First-principles data

[HSE06] SrCu6HgIn6O14 [R-3]: magnetic moment = 0.0 μ_B/atom
[r2SCAN] Pt2Zn(0 0 1) surface [No. 62]: surface energy = 1.7 J/m^2
[HSE06] CN3SrTh3 [No. 221]: average volume per atom = 18 A^3/atom
[r²SCAN+rVV10] Te3V [No. 63]: site magnetic moment (max.) = 1.06 Bohr magnetons, net magnetization = 0.00 T, absolute value of the spin polarization at EF = 0.00 %, energy change from FM to the most stable non-FM ordering = -19 meV per magnetic atom
[r2SCAN] Sc2SbS [Pnma], (210) surface: surface energy = 1.0 J/m^2
[r2SCAN] AsGaIr2(1 0 1) surface [No. 31] (remark: on the As side of (101), next to Ir): kinetic barrier to dissociative adsorption of CH4 gas with the r2SCAN meta-GGA = 0.85 eV, ETS for CH4 dissociation in r2SCAN = 0.85 eV, r2SCAN dissociative adsorption energy of CH4 (adjacent fragments) = 0.59 eV
[r2SCAN] La2O3S2Si(1 3 0) surface [No. 87]: surface energy = 0.8 J/m^2
[r2SCAN] titanium dioxide (TiO2) [No. 63], (0 0 1) slab: VBM depth below vacuum = 7.2 eV; vs expt.: TiO2 (P42/mnm): ionisation energy 7.36 eV (single crystal, (001) face, photoelectron spectroscopy)
[r2SCAN] Rb2MgH4 [Pnma]: magnetic moment = 0.0 μ_B/atom
[r2SCAN] CuRu [No. 227]: magnetic moment = 0.4 μ_B/atom
[r²SCAN+rVV10] F7HfNi [No. 4]: shear modulus = 54 GPa, Young's modulus = 128 GPa
[PBEsol] BCRe2 [No. 164]: bulk modulus B0 = 408 GPa
[r2SCAN] Al2BeN4Si [No. 82], interstitial hydrogen (H_i): E_bind (single H interstitial) = -2.86 eV, excess volume of the cell with one added H atom over the pristine cell = 5.5 Å^3, ΔM_tot of the cell on adding one H atom = 1 Bohr magnetons
[r2SCAN] GeN25Sc27 [No. 99]: heat of formation = -2.1 eV atom⁻¹
[r2SCAN] Ir7Si4 [No. 166]: bulk modulus B0 = 271 GPa
[r2SCAN] NiPt2 [No. 164]: shear modulus = 91 GPa, Young's modulus = 242 GPa
[HSE06] Na26Nb7O32Sc [No. 1]: calculated band-gap energy = 4.3 eV
[r2SCAN] HfN2Sr [No. 33]: heat of formation = -1.6 eV atom⁻¹
[r²SCAN+U] Ni2O8Te3 [No. 15]: magnetic moment = 0.0 μ_B/atom
[r2SCAN] Pt5Zn3(0 1 0) surface [No. 65]: surface energy = 1.8 J/m^2
[r2SCAN] AgO6VW [No. 2], gap: HSE06, wavelength: 380, thickness: 500: calculated Kane parameter Ep for the transition across the lowest direct bandgap = 0.01 eV
[r²SCAN+rVV10] PbSn7Te8 [No. 225]: heat of formation = -0.3 eV atom⁻¹
[r²SCAN+U] YFe2O5 [Cmc21]: bulk modulus B0 = 95 GPa
[r2SCAN] Li3LuN2 [No. 206]: average volume per atom = 11 A^3/atom